Simulation summary

[vdW-DF-cx] LaMoSbO6 (P312): electron effective mass = 1.31 mₑ
[r2SCAN] NiPd3InSb (P3m1): mean density of states in a window of roughly ±0.2 eV centred on E_F = 0.534 states/eV per atom
[PBEsol] Ti4CrMoFe2 (P4/mmm): elastic stiffness coefficient c33 = 314.6 GPa, elastic stiffness coefficient c44 = 69.35 GPa, Poisson's ratio (Hill) = 0.328, longitudinal sound velocity v_l (polycrystalline) = 6.478 km s⁻¹, polycrystalline transverse sound velocity = 3.274 km s⁻¹, Debye temperature from elastic constants = 459.9 K
[GFN1-xTB (tight binding)] Ag4CuCl5 (R3m): calculated energy gap = 1.88 eV
[MS2] ordered Mg0.5Zn0.5S (Pmc21), -3.6% [010] uniaxial strain, lateral dimensions fixed: electron effective mass = 0.25 mₑ
[DD-r²SCANH] COS (R3m): calculated direct gap E_g,dir = 8.831 eV
[PBEsol] YSc2In2N5 (R3m), +0.75% uniaxial strain along [0001]: electron effective mass = 0.54 mₑ
[PBEsol] Zr2Nb3CrN6 (P3m1), ↑↓↑↓ spin stacking of (10-10) planes: ρ = 7.821 g cm⁻³, average nearest-neighbour interatomic distance = 2.167 angstrom
[r2SCAN] Hf3NbC2N2 (R-3m): formation energy per atom = -1.51 eV/atom
[HSE06] Na2AlH5 (P4/mmm): electron effective mass = 0.44 mₑ
[MACE-MPA-0 (machine-learned potential)] Mn2AgSnS4 (I-4): cell volume per atom = 23.8 A^3/atom
[PET-MAD-S 1.6 (machine-learned potential)] PdSi2 (I4/mmm) (remark: doubtful: it relaxed to a cell whose proportions differ from the given one's by over 8%): formation energy per atom = 0.08 eV/atom
[PBE0] ZrSn2S3Se3 (R3): calculated energy gap = 1.79 eV
[SevenNet-0 (machine-learned potential)] zincblende vanadium monosulfide: formation energy per atom = -0.53 eV/atom [experiment: VS (phase not stated): formation enthalpy -45 kcal/mol, or -0.976 eV/atom (298 K)]
[r²SCAN-L] c-titanium(IV) sulfide, [001] axis strained uniaxially by -0.8%: cell volume per atom = 19.4 A^3/atom [experiment: unstrained TiS2 (C2/m): volume 39.12 Å³/atom (diffraction)]
[PBEsol] MgZn3SeTe3 (Amm2) (remark: without LO-TO splitting): highest phonon wavenumber at q = 0 (without LO–TO splitting) = 298 cm^-1
[B1WC] BaRhO6Cl (P312): calculated energy gap = 2.19 eV
[PET-OMat-S (machine-learned potential)] Pd3Co7 (C2/m): softest optical mode frequency at q = 0 (negative if unstable) = 95.03 cm^-1
[PBEsol] FeCo3Ge (Cmcm), under an applied pressure of 6 GPa: net magnetic moment μ = 1.26 Bohr magnetons per atom
[LDA] C10H4Br4N2 (Cc), at 4 GPa (remark: doubtful): hole effective mass m_h* harmonically averaged over directions = 5.070 mₑ
[r2SCAN] Sr2Pt6Si (C2/m): d_min(Pt–first shell) = 2.440 angstrom, d_max from Pt to its first coordination shell = 3.185 angstrom
[LDA+U] ordered Al0.5In0.5CrO4 (P-3m1), keeping the ScInCr2O8 lattice: calculated direct gap E_g,dir = 2.233 eV
[MACE-MPA-0 (machine-learned potential)] SrTi3O7 (P21/m), [100] axis strained uniaxially by +1%: E(ε) − E(0) = 0.386 meV/atom, uniaxial stress (+ tensile, − compressive) = 0.966 GPa
[PET-OMat-S (machine-learned potential)] Nb5MnRh4 (P4/mmm): formation energy per atom = -0.31 eV/atom